Computed values

r2SCAN+rVV10 predicts that Zn4S3Se in #186 has a calculated widest DOS gap near the Fermi level E_F of 2.141 eV and a calculated occupied-unoccupied gap of 2.141 eV. HSE06 gives Sc3VO6 in #148 (remark: doubtful) a calculated widest DOS gap near the Fermi level E_F of 2.929 eV. HSE06+D3(BJ) predicts that Au_Ag in AgC4N3 (silver tricyanomethanide) in #46 (1 in 6) has a calculated widest DOS gap near the Fermi level E_F of 4.123 eV and a calculated occupied-unoccupied gap of 4.123 eV. revTPSS predicts that Ga_Cd in BeCd3Te4 in #215 (1 in 12) has a calculated widest DOS gap near the Fermi level E_F of 1.040 eV and a calculated occupied-unoccupied gap of 0.000 eV. GW (G0W0 from r2SCAN) predicts that v_Sn[0] (site 5 of 5) in Mg3Sn5O8 in #6 (32-atom cell) (remark: doubtful) has a calculated widest DOS gap near the Fermi level E_F of 0.957 eV. PBEsol predicts that v_S[0] (next to 2 Cd and 2 Ga) in AgCd2GaS2Se2 in #6 (32-atom cell) has a calculated widest DOS gap near the Fermi level E_F of 0.318 eV and a calculated occupied-unoccupied gap of 0.000 eV. HSE06 predicts that I_Cl (next to 2 Cd and 2 Sr) in SrPbCdO2Cl2 in #8 (1 in 8) has a calculated widest DOS gap near the Fermi level E_F of 4.017 eV and a calculated occupied-unoccupied gap of 4.017 eV. PBE0 predicts that Te_Se in GeSe2 (germanium diselenide) in #12 (1 in 24) has a calculated widest DOS gap near the Fermi level E_F of 2.433 eV and a calculated occupied-unoccupied gap of 2.433 eV. In the lab, undoped GeSe2 (amorphous) shows an optical gap of 2.24 eV (298 K, approximate). RS-DDH predicts that v_O[0] in La3YO6 in #187 (30-atom cell) (remark: doubtful: a hybrid seldom loses a moment, so this one has probably kept a false state from its start) has a calculated widest DOS gap near the Fermi level E_F of 2.178 eV, a total magnetic moment per cell of 0.000 μ_B and a maximum atom-resolved spin moment of 0.055 μ_B. r2SCAN predicts that a 2D sheet of Zr12PS19Te4 has a calculated widest DOS gap near the Fermi level E_F of 1.050 eV and a calculated occupied-unoccupied gap of 0.000 eV. LDA gives Sn substituting for Cu in CuBS2 in I-42d (1 in 8) a calculated widest DOS gap near the Fermi level E_F of 0.378 eV and a calculated occupied-unoccupied gap of 0.000 eV. In experiments on undoped CuBS2 (I-42d), the band gap is 3.61 eV (powder, UV-Vis diffuse reflectance). DSH gives Ga4Al4NP7 in #1 a calculated widest DOS gap near the Fermi level E_F of 1.164 eV and a calculated occupied-unoccupied gap of 1.164 eV.